Simulation summary

1. monoclinic RbTlCu4Cl4I2 in Pm: SCAN theoretical E_gap 2.41 eV
2. BaCa2CuSnSiO8 in P3: r2SCAN theoretical E_gap 0.00 eV
3. MnCo3Pt2Ni2 in P-4m2: LDA (remark: without LO-TO splitting) highest Γ-point phonon frequency 261 1/cm
4. orthorhombic TiCu3Al8 in C222, external pressure of 12 GPa: WC D(E) averaged from about 0.4 eV below to about 0.4 eV above EF 0.380 states/eV per atom
5. orthorhombic TaAu5 in Cmmm: SCAN+rVV10 theoretical E_gap 0.00 eV
6. orthorhombic TaMoRuCo4Rh in Amm2, under uniaxial strain of -3% in the [100] direction: MACE-MPA-0 (machine-learned potential) cell volume per atom 12.7 Å3/atom
7. monoclinic Nb2Ni2Zn3 in C2/m, +2% uniaxial deformation along [010], cell otherwise fixed: r2SCAN D(E) averaged from about 0.2 eV below to about 0.2 eV above EF 0.624 states/eV per atom, strain energy Es 3.625 meV/atom, uniaxial stress (tension positive) 4.532 GPa
8. Zr2AgAuCd4 in Amm2: MACE-MPA-0 (machine-learned potential) (remark: without LO-TO splitting) highest Γ-point phonon frequency 167 1/cm
9. Mg4In4Ga in Cm: OFR2 (remark: doubtful: it includes the strain energy of another functional's geometry) formation energy per atom -0.06 eV atom⁻¹
10. CsTcBr6 in R-3m, on the lattice of CsTcCl6: r2SCAN average nearest-neighbour interatomic distance 2.599 Å, mean first-shell distance at the Br site 2.436 Å
11. monoclinic GaAl5P4As2 in Cm, -1% (001) biaxial strain: r²SCAN+rVV10 electron effective mass 0.40 m_0
12. triclinic Rb2Hg3Pb2S8 in P-1: PBEsol electron effective mass 0.47 m_0
13. tetragonal InAlSe2 in I-42d, external pressure of 1 GPa: PET-OMAD-S (machine-learned potential) cell volume per atom 25.6 Å3/atom
14. monoclinic RbLi3S2 in C2/m, +0.75% (100) biaxial strain: HSE06 maximum first-shell Li–neighbour separation r_max 2.809 Å, strain component in the direction normal to (100) -0.639 %
15. trigonal Ga2Sb4N3P3 in P3m1: PBEsol formation energy per atom 0.25 eV atom⁻¹
16. hexagonal GdCuO2 in P63/mmc: HSE06 highest spin magnetic moment among all atomic sites 6.837 Bohr magnetons
17. tetragonal Cd5S4Se in I4/m: PBEsol cell volume per atom 20.3 Å3/atom
18. In3AlN4 in Cm: r2SCAN cell volume per atom 14.2 Å3/atom
19. B20 CrGe: r2SCAN theoretical E_gap 0.00 eV
20. cubic CoO in Fm-3m, -0.8% (110) biaxial strain: PBEsol (remark: not the ground state) cell volume per atom 9.0 Å3/atom; vs measured: unstrained CoO (Fm-3m): volume 9.71 Å³/atom (diffraction)
21. hexagonal BI3 in P63/m, external pressure of 2 GPa: optB86b-vdW hole effective mass (harmonic mean over directions) 1.231 m_0
22. cubic HfFeCoIn in F-43m: PET-OMat-S (machine-learned potential) bulk elastic modulus 153 GPa
23. trigonal Cu4Al3Sn3 in P3m1: PBEsol formation energy per atom -0.07 eV atom⁻¹
24. HfZn3Ga3 in R-3m: r²SCAN+SOC cell volume per atom 17.7 Å3/atom